## copper gallium iridium oxide Cu3Ga2IrO6 (P63/mcm, No. 193)
r2SCAN results
V/N: 11.3 Å^3/atom

## Nb9Sn4C6 (R-3m)
r2SCAN results
V/N: 14.8 Å^3/atom

## hafnium lead boride Hf3PbB4 (P-6m2, No. 187)
r2SCAN results
V/N: 13.0 Å^3/atom

## Mg5Ta4O15 (P1)
r2SCAN results
V/N: 10.9 Å^3/atom

## gallium vanadate (Cmcm, No. 63)
r2SCAN results
V/N: 11.4 Å^3/atom

## Ga8Te3S5 (R3m, No. 160)
optB86b-vdW results
V/N: 25.3 Å^3/atom

## MgSiB2O6 (R-3, No. 148)
r2SCAN results
V/N: 8.2 Å^3/atom

## Au-In-Al compound Au2InAl3 (R-3m, No. 166)
r2SCAN results
V/N: 19.4 Å^3/atom

## molybdenum aluminum carbide Mo2AlC (P-6m2, No. 187)
r2SCAN results
V/N: 13.1 Å^3/atom

## gallium aluminum phosphide GaAl3P4 (P21/c, No. 14)
r2SCAN+rVV10 results
V/N: 20.7 Å^3/atom

## Si20S39 (P1, No. 1)
r2SCAN+rVV10 results
V/N: 21.8 Å^3/atom

## silver tantalum sulfide AgTaS2 (P63mc, No. 186)
r2SCAN+rVV10 results
V/N: 17.8 Å^3/atom

## iron aluminum silicide Fe5Al4Si (P4/mmm, No. 123)
r2SCAN results
V/N: 12.0 Å^3/atom

## strontium magnesium chromium oxide Sr2MgCrO6 (Fm-3m, No. 225)
r2SCAN+U results
V/N: 11.5 Å^3/atom

## hafnium nitride Hf7N (P63/mmc, No. 194)
r2SCAN results
V/N: 19.8 Å^3/atom

## TiZnCuKSe3S (Ama2, No. 40)
r2SCAN results
V/N: 25.8 Å^3/atom

## iron nickel telluride FeNi2Te (Cmcm, No. 63)
r2SCAN results
V/N: 15.2 Å^3/atom

## hafnia (P-3m1, No. 164)
r2SCAN results
V/N: 14.6 Å^3/atom
measured: HfO2 (P21/c): volume 11.53 Å³/atom (diffraction)

## CaY2ZrTe6 (C2/m)
r2SCAN+rVV10 results
V/N: 33.4 Å^3/atom

## rubidium iodide (Cmcm, No. 63)
r2SCAN+rVV10 results
V/N: 44.6 Å^3/atom
measured: RbI (Fm-3m): volume 49.21 Å³/atom (diffraction)

## TlIn3O3(OH)5F (Pmn21)
HSE06+D3 results
V/N: 10.0 Å^3/atom

## Sr6ZrO8 (Fm-3m)
PBE0 results
V/N: 17.3 Å^3/atom

## Tl2ThTe3 (Fddd)
r2SCAN+rVV10 results
V/N: 36.9 Å^3/atom

## silver arsenide Ag14As (C2/m, No. 12)
r2SCAN results
V/N: 17.4 Å^3/atom

## sodium silver aluminum selenide NaAgAl2Se4 (I-4, No. 82)
r2SCAN+rVV10 results
V/N: 25.1 Å^3/atom

## terbium phosphate (P21/c, No. 14)
r2SCAN+rVV10 results
V/N: 11.3 Å^3/atom
measured: TbPO4 (I41/amd): volume 12.18 Å³/atom (diffraction)

## strontium hexaaluminate (SrAl12O19)
r2SCAN results
V/N: 9.2 Å^3/atom

## titanium osmium germanide Ti3Os5Ge2 (I4/m, No. 87)
r2SCAN results
V/N: 14.2 Å^3/atom

## Li-Ni-Bi compound LiNiBi (F-43m, No. 216)
r2SCAN+rVV10 results
V/N: 18.1 Å^3/atom

## scandium indium oxide ScInO3 (Ibca, No. 73)
r2SCAN results
V/N: 12.5 Å^3/atom

## Na2Ge2O5 (Pbca)
r2SCAN results
V/N: 12.8 Å^3/atom

## ruthenium niobium oxide RuNbO4 (I41md, No. 109)
r2SCAN results
V/N: 11.2 Å^3/atom